First-principles data

1. ScRb3Br6 in R-3, no. 148: PBEsol (remark: without LO-TO splitting) top zone-centre optical mode 232 1/cm
2. AlN in Fm-3m, +1.2% shear strain between [110] and [001]: PBEsol theoretical direct gap Eg,dir 5.580 eV; vs measured: AlN (F-43m): smallest direct gap = 5.93 eV (film, spectroscopic ellipsometry)
3. Rh3Cu in P4/mmm, no. 123: PBEsol (remark: without LO-TO splitting) top zone-centre optical mode 261 1/cm
4. ScGaK2O4 in P2/m, no. 10: HISS+SOC atomic volume 13 Å³ per atom
5. LaRuZn in P-6m2: LAK theoretical energy gap 0.0 eV
6. SnGe2SiSe8 in P-4, no. 81: HSE06 electron band mass 0.51 m₀
7. HgZnTe2 in I-42d, at 3 GPa: HSE06 dilatation ΔV/V -5.763 %
8. Ag2MnSbS4 in I-42m: r2SCAN ρ 4.503 g cm⁻³, ⟨dNN⟩ 2.442 Å, cell length a 5.697 Å, c-axis length 11.83 Å, mean Ag–neighbor distance (4 nearest neighbors) 2.542 Å
9. ordered Mg0.75Hg0.25Te in P-43m, no. 215, +1.5% uniaxial strain along [001]: HSE06 atomic volume 34 Å³ per atom
10. SbScF6 in R-3, no. 148: PET-MAD-S 1.6+D3(BJ) (machine-learned potential) (remark: doubtful: it relaxed to a cell whose proportions differ from the given one's by over 8%) atomic volume 15 Å³ per atom
11. Zn2PtCa in P4/mmm, no. 123: PBEsol wavenumber of the lowest-lying optical phonon at the Brillouin zone centre (negative if imaginary) -29.55 1/cm
12. PbBi2O4 in R-3m: rVV10 atomic volume 20 Å³ per atom
13. BaSr2CaPd in P4/mmm: MS2 (remark: doubtful: it includes the strain energy of another functional's geometry) ΔHf -0.2 eV atom⁻¹
14. L21 SnFe2Ti: HSE06 cell length a 5.965 Å, ρ 8.710 g cm⁻³, ⟨dNN⟩ 2.583 Å, distance from iron to the closest atom in its first coordination shell 2.583 Å, first-shell Fe bond distance (max.) 2.583 Å; vs measured: a = 6.068 Å (diffraction)
15. Ir2HfLa in P4/mmm, no. 123: HISS (remark: without LO-TO splitting) top zone-centre optical mode 196 1/cm
16. V2MoCr in F-43m, -1.5% biaxial strain in the (001) plane: PBEsol atomic volume 13 Å³ per atom
17. ZrBa6S8 in Fm-3m, no. 225: PET-OMAD-S+D3(BJ) (machine-learned potential) bulk modulus B0 48 GPa
18. ZnSn2PbS4 in Cm, no. 8: PBEsol electron band mass 0.29 m₀
19. CuNiWTa in Pmmm, no. 47: r2SCAN ρ 14.59 g cm⁻³, ⟨dNN⟩ 2.679 Å, cell length a 3.781 Å, unit cell dimension b 3.797 Å, c-axis length 3.860 Å, ⟨d⟩ from the W site to its 12 NNs 2.696 Å
20. Zn5Sr in F-43m, no. 216: PET-OMAD-S (machine-learned potential) atomic volume 18 Å³ per atom; vs measured: Zn5Sr (Pnma): volume = 19.59 Å³/atom (diffraction)
21. Ni2TaB4 in Immm, no. 71: LAK N(E) within ~0.2 eV of EF 0.360 states/eV per atom
22. AuAgCa2 in Amm2, no. 38: rev-vdW-DF2 atomic volume 26 Å³ per atom
23. SnZnCuAgTe4 in I-4, no. 82: MACE-MPA-0 (machine-learned potential) C44 19.91 GPa, Voigt-Reuss-Hill Poisson ratio ν_VRH 0.344, aggregate compressional wave velocity VP 3.196 km/s, shear sound speed (polycrystalline) 1.558 km/s, θD from elastic constants 165.2 K
24. B2NP in Pmc21, no. 26: PET-OMat-S (machine-learned potential) (remark: without LO-TO splitting) top zone-centre optical mode 922 1/cm
25. δ′-Ti2N, +2% biaxial strain in the (001) plane: HSE12s atomic volume 13 Å³ per atom; vs measured: unstrained Ti2N (I41/amd): volume = 12.58 Å³/atom (diffraction)
26. BaIBr in F-43m, no. 216: HSE06+BSE 589 nm refractive index with excitonic contributions included 2.100
27. ZrLuGe in P4/nmm, no. 129, on the lattice of ScZrGe: r2SCAN+D3(BJ)-ATM N(E) within ~0.2 eV of EF 0.575 states/eV per atom
28. V2MgS6 in C2/m, no. 12: MACE-MPA-0 (machine-learned potential) (remark: doubtful: it relaxed to a cell whose proportions differ from the given one's by over 8%) ΔHf -0.7 eV atom⁻¹
29. SnCdCu2Te4 in I-42m, no. 121: revPBE0 theoretical energy gap 1.4 eV
30. IrRu2 in Immm: r2SCAN+SOC ΔHf 0.0 eV atom⁻¹
31. CaSrGe2Se4 in P2/m, no. 10, +2.4% biaxial strain in the (001) plane: r2SCAN wavenumber of the lowest-lying optical phonon at the Brillouin zone centre (negative if imaginary) -76.42 1/cm, one-third of the trace of the high-frequency dielectric tensor 9.255, n∞ (orientational average) 3.042
32. MgAg2SiTe4 in I-42m, no. 121: SevenNet-l3i5 (machine-learned potential) atomic volume 32 Å³ per atom